| Compound | Symmetry | Case | Method | Remark | Result | experimental value |
|---|---|---|---|---|---|---|
| triclinic Ta<sub>4</sub>AsP<sub>7</sub> | P1 | - | GGA-PBEsol | - | atomic volume 15.8 Å3/atom | - |
| monoclinic YNa<sub>2</sub>SbTe<sub>4</sub> | P2/m | - | r²SCAN | - | a-axis lattice constant 7.697 Å; unit cell dimension b 4.417 Å; lattice parameter c 7.915 Å; D<sub>calc</sub> 4.998 g/cm3; ⟨d<sub>NN</sub>⟩ 3.128 Å; ∠(a, c) of the conventional cell 108.7 degrees | - |
| monoclinic CaSr<sub>3</sub>BaO<sub>5</sub> | Cm | - | r²SCAN | - | avg. distance from Sr to its 6 NNs 2.592 Å; avg. distance from Ba to its 6 NNs 2.670 Å | - |
| cubic Al<sub>4</sub>CdMgO<sub>8</sub> | F-43m | - | GGA-PBEsol | - | ε<sub>s</sub> 8.8 | - |
| hexagonal TaB<sub>2</sub> | - | - | MS1 | - | average DOS within approximately ±0.2 eV of the Fermi level 0.329 states/eV per atom; Fermi velocity averaged over the Fermi surface 9.092 10⁵ m/s | - |
| orthorhombic K<sub>5</sub>H<sub>4</sub>Cl | Immm | on the lattice of Rb5H4Cl | r²SCAN | - | ε<sub>s</sub> 14.8 | - |
| hexagonal RhB | P-6m2 | - | GGA-PBEsol | - | atomic volume 10.2 Å3/atom | - |
| WPdNi | Cmcm | - | GGA-PBEsol | - | calculated bandgap energy 0.00 eV | - |
| ScRuCo2C | P4/mmm | - | r²SCAN | without LO-TO splitting | highest-frequency Γ mode without LO–TO splitting 569 cm-1 | - |
| tetragonal RuV<sub>5</sub>Si<sub>2</sub> | P-4m2 | - | GGA-PBEsol | - | atomic volume 12.5 Å3/atom | - |
| trigonal MgRaPH | P3m1 | - | PBEsol+SOC | doubtful: it includes the strain energy of another functional's geometry | formation energy -0.73 eV per atom | - |
| wurtzite ZnO | P63mc | +1% uniaxial strain along [1-100], other dimensions held | GGA-PBEsol | - | calculated bandgap energy 0.68 eV | unstrained ZnO (P63mc): band gap 3.37 eV (300 K) |
| trigonal NbTaSSe<sub>3</sub> | P3m1 | - | r2SCAN+D3(BJ) | - | average DOS within approximately ±0.2 eV of the Fermi level 0.842 states/eV per atom | - |
| rhombohedral HfAl<sub>2</sub>ZnO<sub>6</sub> | R3 | - | HSE | - | calculated bandgap energy 6.09 eV | - |
| orthorhombic MoNb<sub>2</sub>Ta<sub>3</sub> | Cmmm | - | GGA-PBEsol | - | polycrystalline P-wave velocity 4.609 km/s; aggregate shear-wave velocity V<sub>S</sub> 2.040 km/s; θ<sub>D</sub> from elastic constants 265.8 K | - |
| MnP-type IrSi | Pnma | - | r²SCAN | - | atomic volume 14.1 Å3/atom | volume 13.99 Å³/atom (diffraction) |
| Na2LaBiS4 | P2/m | - | GGA-PBEsol | doubtful | electron effective mass 0.39 m0 | - |
| monoclinic NbCuO<sub>3</sub> | C2/m | +1.6% biaxial strain in the (001) plane | r2SCAN+D3(BJ) | - | calculated bandgap energy 1.16 eV | unstrained NbCuO3 (C2/m): band gap 2.0 eV (approximate value) |
| VS2 | P63/mmc | - | r2SCAN+D3(BJ) | - | atomic volume 17.2 Å3/atom | - |
| rhombohedral AgCsBr<sub>2</sub> | R-3m | - | LDA | doubtful | reciprocal of the direction-averaged inverse hole effective mass 1.024 m0 | - |
| orthorhombic Ga<sub>2</sub>InN<sub>3</sub> | Imm2 | at 2.5 GPa | GFN1-xTB (tight binding) | - | atomic volume 13.8 Å3/atom | - |
| tetragonal Hg<sub>2</sub>SrSi<sub>2</sub> | I4/mmm | - | OFR2 | - | atomic volume 23.0 Å3/atom | - |
| orthorhombic InPdCa<sub>2</sub> | Cmmm | - | r²SCAN | - | average DOS within approximately ±0.4 eV of the Fermi level 0.471 states/eV per atom | - |
| orthorhombic PtPdMg<sub>2</sub>Sr<sub>2</sub>Si<sub>4</sub> | C222 | +1.5% biaxial strain in the (100) plane | LDA | - | atomic volume 19.1 Å3/atom | - |
| tetragonal BiCo<sub>2</sub>Zr<sub>2</sub>Sb | P-4m2 | 2 + 2 superlattice | optB88-vdW | - | atomic volume 19.5 Å3/atom | - |
| orthorhombic Sn<sub>2</sub>Au<sub>4</sub>Mg<sub>2</sub>CaBa | C222 | - | WC | doubtful: it includes the strain energy of another functional's geometry | mixing enthalpy with respect to I-4m2 BaMgAu<sub>2</sub>Sn and I-4m2 CaMgAu<sub>2</sub>Sn 9.171 meV per atom | - |
| InAl2Se3 | C2/m | - | LDA | - | reciprocal of the direction-averaged inverse hole effective mass 0.805 m0 | - |
| orthorhombic Zn<sub>4</sub>BeSe<sub>3</sub>Te<sub>2</sub> | Imm2 | -1% uniaxial strain along [010] | HSE | - | calculated bandgap energy 2.28 eV | - |
| tetragonal PbMg<sub>2</sub>GeSb<sub>4</sub> | I-4 | - | r²SCAN | - | D<sub>calc</sub> 4.996 g/cm3; ⟨d<sub>NN</sub>⟩ 2.730 Å; a-axis lattice constant 6.517 Å; lattice parameter c 12.77 Å; average nearest-neighbor distance at the 4-coordinate Sb site 2.806 Å | - |
| trigonal Mn<sub>2</sub>CaP<sub>2</sub> | P-3m1 | +1.5% uniaxial strain along [0001] | HISS | doubtful | energy relative to the unstrained structure 1.312 meV per atom; stress along the uniaxial loading direction (positive for tension) 1.391 GPa | - |
| hexagonal MoTiN<sub>2</sub> | P-6 | - | r²SCAN | - | ρ(300 K) 33.2 uOhm cm | - |
| orthorhombic ScPO<sub>4</sub> | Cmmm | - | AK13 | - | electron effective mass 0.67 m0 | - |